{"formula": "hexagonal-diamond Ge", "case": "-2.25% uniaxial strain along [11-20]", "xc": "PBEsol", "energy relative to the unstrained cell [meV/atom]": 4.918, "uniaxial stress, positive in tension [GPa]": -2.971}
{"formula": "HfPtSe₄", "sg": "P2/m", "xc": "SCAN", "remark": "doubtful: it includes the strain energy of another functional's geometry", "formation energy [eV/atom]": -0.89}
{"formula": "ordered Sn₀.₇₅Si₀.₂₅C", "sg": "P-43m", "case": "+1% biaxial strain in the (001) plane", "xc": "MS2", "calculated smallest direct gap [eV]": 1.758}
{"formula": "ordered Nb₀.₅Ta₀.₅Si", "sg": "Pmm2", "xc": "AM05", "density of states within about 0.2 eV of the Fermi level [states/eV per atom]": 0.374, "mean Fermi velocity [10⁵ m/s]": 6.437}
{"formula": "AlB3Sb4", "sg": "P-43m", "case": "+6.75% shear strain between [001] and [110]", "xc": "CHGNet 0.3.0 (machine-learned potential)", "energy relative to the unstrained cell [meV/atom]": 3.875, "shear stress [GPa]": 1.235}
{"formula": "ordered Na₀.₅Li₀.₅NbO₃", "sg": "R3", "xc": "PBE", "calculated smallest direct gap [eV]": 3.272}
{"formula": "ScGa₂AlO₆", "sg": "R3", "xc": "PBE", "static dielectric constant": 16.5}
{"formula": "MgNiTi₂O₆", "sg": "R3", "case": "+2% biaxial strain in the (0001) plane, other dimensions held", "xc": "PBEsol", "largest spin moment on one atom [μB]": 1.511, "energy relative to the unstrained cell [meV/atom]": 11.46, "mean in-plane stress, positive in tension [GPa]": 9.011}
{"formula": "cubic Fe₃O₄", "xc": "LDA", "density of states within about 0.4 eV of the Fermi level [states/eV per atom]": 0.577, "spin polarisation near the Fermi level [%]": -49.27, "largest spin moment on one atom [μB]": 3.316, "expt.": "ordered moment = 3.82 μB (single crystal, for Fe, 298 K, A (tetrahedral) site, 1.2% Ti, room temperature uncertain)"}
{"formula": "SnHfO₄", "sg": "F-43m", "xc": "PBEsol", "lowest optical phonon at the zone centre (negative if imaginary) [cm⁻¹]": 20.70, "mean electronic relative permittivity": 2.288, "long-wavelength refractive index (mean over directions)": 1.512, "birefringence (extraordinary less ordinary index)": 0.000}
{"formula": "ZrMoCS", "sg": "P-6m2", "case": "-0.5% biaxial strain in the (0001) plane", "xc": "PBEsol", "strain normal to the (0001) plane [%]": 0.413}
{"formula": "Cu₂V₄O₁₁", "sg": "C2/m", "xc": "LAK", "remark": "doubtful: the gap is so narrow that the bands may be crossed or inverted", "calculated band gap [eV]": 0.09}
{"formula": "GdZnTl", "sg": "P6₃/mmc", "xc": "PBEsol", "largest spin moment on one atom [μB]": 7.106}
{"formula": "L12 Pd₃Sn", "sg": "Pm-3m", "xc": "PBE", "remark": "doubtful: differences from other cells or methods may come from unequal k-meshes, smearings or other settings", "bulk modulus [GPa]": 145}
{"formula": "zinc-blende HgTe", "xc": "r2SCAN", "remark": "without LO-TO splitting", "highest zone-center phonon frequency [cm-1]": 101, "expt.": "HgTe (zinc blende, F-43m): highest zone-centre phonon = 116 cm⁻¹ (film, 1.5 K, resonant Raman scattering)"}
{"formula": "ScBiSb2Se2Te4", "case": "sheet, -1.5% uniaxial strain along a shortest lattice vector", "xc": "PBE", "transverse strain in the plane [%]": 0.338}